Computed values

We ran SevenNet-l3i5+D3(BJ) (machine-learned potential) on GdY2N3 (space group P-3m1) and found that its E_f is -1.83 eV per atom.

We ran PBE on InAl3O6 (space group Cm) and found that its E_f is -2.56 eV per atom.

We ran rev-vdW-DF2 on TaMo3S5Se3 (space group P3m1) and found that its E_f is -0.93 eV per atom.

When ordered Mg0.5Zn0.5O (space group P3m1) is calculated with PBE+D3(BJ) (remark: doubtful: it includes the strain energy of another functional's geometry), the E_f is -2.07 eV per atom.

Measurements on MgSiO3 (R-3) find a formation enthalpy of -1486.6 kJ/mol (ilmenite, 298.15 K). We ran r2SCAN+rVV10 on akimotoite (MgSiO3) (space group R-3) (remark: doubtful: it includes the strain energy of another functional's geometry) and found that its E_f is -3.06 eV per atom.

When LaB5P (space group P4mm) is calculated with PET-OMat-S (machine-learned potential), the E_f is -0.24 eV per atom.

When ordered Sc0.8In0.2N (space group Immm) is calculated with r²SCAN, the E_f is -1.74 eV per atom.

Experimentally, Ni2P (P-62m) has a formation enthalpy of -44 kcal/mol (298 K). We ran PBE on transjordanite (Ni2P) and found that its E_f is -0.49 eV per atom.

When Ca9SnGe2O3 (space group P-3m1) is calculated with revTPSS (remark: doubtful: it includes the strain energy of another functional's geometry), the E_f is -1.65 eV per atom.

We ran PET-OMAD-S (machine-learned potential) on ZrSnSe4 (space group Imma) and found that its E_f is -0.79 eV per atom.

When Ti2N (P42/mnm) is measured, the formation enthalpy is -1.373 eV/atom (handbook value quoted as experimental). We ran PBE on anti-rutile Ti2N and found that its E_f is -1.33 eV per atom.

We ran PBE+D3 on BaSeS (space group Cc) and found that its E_f is -1.45 eV per atom.

We ran PBEsol on Ag3In (space group P-3m1) and found that its E_f is 0.03 eV per atom.

We ran PBE+D4 on KNaTe (space group Pnma) (remark: doubtful: it includes the strain energy of another functional's geometry) and found that its E_f is -0.95 eV per atom.

When YScInGaN4 (space group P2/m) is calculated with SevenNet-l3i5 (machine-learned potential), the E_f is -0.80 eV per atom.

We ran optB88-vdW on Al3InN4 (space group Cmmm) and found that its E_f is -1.08 eV per atom.

We ran optB88-vdW on GaAl3SbAs3 (space group Amm2) (remark: doubtful: it includes the strain energy of another functional's geometry) and found that its E_f is -0.42 eV per atom.

When SnBiSbTe4 (space group R3m) is calculated with r2SCAN+rVV10 (remark: doubtful: it includes the strain energy of another functional's geometry), the E_f is -0.22 eV per atom.

When Sr2HfZrO6 (space group C2/m) is calculated with PBE, the E_f is -3.36 eV per atom.

When a free-standing 2D crystal of monoclinic GaTe (space group C2/m) (thickness 1 layer) is calculated with r2SCAN+D3(BJ), the E_f is -0.35 eV per atom.

We ran PBE on TaNbN2 (space group P3m1) (remark: doubtful: it includes the strain energy of another functional's geometry) and found that its E_f is -1.11 eV per atom.

When MoSeTe (space group Pm) is calculated with PET-OMat-S (machine-learned potential) (remark: doubtful: it includes the strain energy of another functional's geometry), the E_f is -0.41 eV per atom.

When ordered Ge0.5Si0.5CrTe3 (space group R3) is calculated with MACE-MPA-0+D3(BJ) (machine-learned potential), the E_f is -0.18 eV per atom.

When ordered Ba0.5Sr0.5TiO3 (space group Fm-3m) is calculated with PBEsol, the E_f is -3.24 eV per atom.